DFT results

Pb2HfNbO6 (P4/mmm) was studied in LAK, where its density of states within about 0.2 eV of the Fermi energy equals 0.359 states/eV per atom.
NbPtS4 (P2/m) (P = 0.5 GPa) was studied in PBE+D3(BJ), where its volume equals 18.6 Å^3/atom.
Within DFT (PBE), Hf2ZrTiO8 (C222) (under biaxial strain of +3.6% in the (001) plane, other dimensions fixed) is found to have an energy relative to the unstrained structure of 38.10 meV/atom and an average in-plane stress (tensile positive) of 11.65 GPa.
orthorhombic Cd2SnO4 was studied in r2SCAN meta-GGA, where its volume equals 12.7 Å^3/atom. In experiments on it, the volume is 12.51 Å³/atom (diffraction).
Within GFN1-xTB (tight binding), AlP (P-6m2) is found to have a volume of 18.2 Å^3/atom.
HfTi2ZrN4 (P2/m) was studied in AM05, where its formation energy equals -2.05 eV atom⁻¹.
Within PET-OMAD-S (machine-learned potential), LiBS2 (I-42d) is found to have a volume of 14.5 Å^3/atom.
PtPdCo2 (C2/m) was studied in DFT (PBEsol), where its magnetization M equals 1.08 μ_B/atom.